DFT results

compound; symmetry; functional; remark; volume [Å³/atom]; expt.
tetragonal Pt2FeW; P4/mmm; PBEsol; -; 14.3; -
triclinic Cu4Mg4ScCa; P-1; PBEsol; -; 19.5; -
monoclinic Ir2CoMn3Si6; C2/m; BEEF-vdW; -; 11.7; -
triclinic CdRbSbBr3Cl3; P1; optPBE-vdW; doubtful: it relaxed to a cell whose proportions differ from the given one's by over 8%; 34.2; -
KBa2BiO5; Immm; PBEsol; -; 18.5; -
β-potassium tetrahydridoborate; -; LDA; -; 10.6; volume 12.01 Å³/atom (diffraction)
triclinic PtPd3K4Rb2Cs2Te8; P1; HSE06; -; 35.4; -
CdHg2Zn3Te6; Pmm2; PBEsol; -; 31.1; -
trigonal RhCsSe2; P-3m1; r2SCAN+D3(BJ)-ATM; -; 25.5; -
HfMoZr4N6; Pm; PBEsol; -; 11.4; -
α-PbO2; Pbcn; PBEsol; -; 13.7; volume 13.49 Å³/atom (diffraction)
InGa4P5; I-4m2; PBEsol; -; 21.1; -
tetragonal CuWTa2; P4/mmm; EAM (force field); doubtful: it relaxed to a cell whose proportions differ from the given one's by over 8%; 15.9; -
Ti6CuRhPt4; I4/mmm; r²SCAN; -; 15.0; -
C14 TiZn2; P63/mmc; PET-OMat-S (machine-learned potential); -; 15.2; volume 15.19 Å³/atom (diffraction)
TaRh3Co3Al; Amm2; HSE06; doubtful: the cell may not be fully relaxed; 12.7; -